Simulation summary

B1 AlN, (001)-oriented surface, d_slab = 4.0 Å | HSE06@PBE | calculated direct gap E_g,dir: 4.184 eV [experimental value: AlN (F-43m): smallest direct gap 5.93 eV (film, spectroscopic ellipsometry)]
ilmenite-type MgSnO3 [R-3] | HSE06@PBE | calculated direct gap E_g,dir: 4.583 eV
monoclinic Cd1 Mg1 S4 Zn2 [Cm], (010)-oriented surface, d_slab = 7.8 Å | r2SCAN | calculated direct gap E_g,dir: 3.034 eV
3R-MoSSe [R3m], sheet, 2 layers | PBE+D2 | calculated direct gap E_g,dir: 1.117 eV
trigonal Ag1 Ga1 O2 [P3m1], (11-20)-oriented surface, d_slab = 8.0 Å | PBE (remark: doubtful: the cells may differ in a second way, such as a distortion that only some of them made, so their differences needn't come from the stated change) | calculated direct gap E_g,dir: 0.930 eV [experimental value: bulk Ag1 Ga1 O2 (β, Pna21): band gap 2.1 eV]
tetragonal F1 N1 Sr1 Zn1 [P4/nmm], (100)-oriented surface, d_slab = 3.7 Å | PBE | calculated direct gap E_g,dir: 0.881 eV
orthorhombic N2 Na3 O6 P1 [Imm2], (010)-oriented surface, d_slab = 15.7 Å | PBEsol | calculated direct gap E_g,dir: 2.329 eV
rhombohedral WS2 | optB88-vdW | calculated direct gap E_g,dir: 1.931 eV [experimental value: smallest direct gap 2.06 eV (3R, 77 K, A exciton transition energy, exciton binding not added)]
trigonal As2 Ga1 In1 [P3m1], (11-20)-oriented surface, d_slab = 10.3 Å | HSE06 | calculated direct gap E_g,dir: 1.646 eV [experimental value: Ga0.5In0.5As (alloy, F-43m): band gap 0.72 eV (polycrystal, 300 K, direct, n = 5e16 to 2.5e18 cm-3, photoconductivity)]
rhombohedral In2 Mg1 Se4 [R-3m], isolated sheet, 1 layer thick | PBE+D3(BJ) | calculated direct gap E_g,dir: 0.843 eV
monoclinic Hf1 S1 Se1 [P2_1/m], isolated sheet, 2-layer | HSE06@PBE | calculated direct gap E_g,dir: 1.538 eV
rutile GeO2 [P4_2/mnm], (100)-oriented surface, d_slab = 8.8 Å | HSE06@PBE | calculated direct gap E_g,dir: 4.152 eV [experimental value: bulk GeO2 (rutile, P42/mnm): band gap 4.68 eV]
HfTiO4 [P21/m], (010) surface, 3.8 Å film | optB88-vdW | calculated direct gap E_g,dir: 4.127 eV
alpha-GeTe [R3m], (11-20)-oriented surface, d_slab = 8.3 Å | revPBE+SOC | calculated direct gap E_g,dir: 0.640 eV
Mg1 O1, (110)-oriented surface, d_slab = 22.5 Å | GLLB-SC | calculated direct gap E_g,dir: 5.876 eV [experimental value: bulk Mg1 O1 (rocksalt, Fm-3m): band gap 7.77 eV (300 K)]
rhombohedral As1 Ga4 P2 Sb1 [R3m], (11-20)-oriented surface, d_slab = 8.0 Å | PBEsol | calculated direct gap E_g,dir: 1.288 eV
rhombohedral Sb1 Se3 Sr1 [R-3], isolated sheet, 2-layer | rev-vdW-DF2 | calculated direct gap E_g,dir: 1.601 eV
LiF [Fm-3m], (001) surface, 16.0 Å film | rSCAN | calculated direct gap E_g,dir: 7.837 eV [experimental value: bulk LiF (Fm-3m): band gap 13.6 eV (direct)]
trigonal Al2 As1 Sb1 [P3m1], (11-20)-oriented surface, d_slab = 8.4 Å | PBE0@PBE | calculated direct gap E_g,dir: 2.535 eV
monoclinic ZrO2, (010)-oriented surface, d_slab = 10.4 Å | WC | calculated direct gap E_g,dir: 2.507 eV [experimental value: bulk ZrO2 (monoclinic, P21/c): smallest direct gap 5.3 eV (electron energy loss spectroscopy)]
trigonal Ge2 S5 Sb2 [P-3m1] | LDA (remark: doubtful: the gap is so narrow that the bands may be crossed or inverted) | calculated direct gap E_g,dir: 0.130 eV
monoclinic F2 H1 Na3 [C2/m], (001)-oriented surface, d_slab = 6.3 Å | HSE06@PBE | calculated direct gap E_g,dir: 5.273 eV
tetragonal N2 Sc1 Y1 [P4/mmm], (110)-oriented surface, d_slab = 21.3 Å | r2SCAN | calculated direct gap E_g,dir: 0.409 eV
trigonal Bi1 I6 Sb1 [P312], isolated sheet, 3-layer | HSE06@PBE | calculated direct gap E_g,dir: 2.636 eV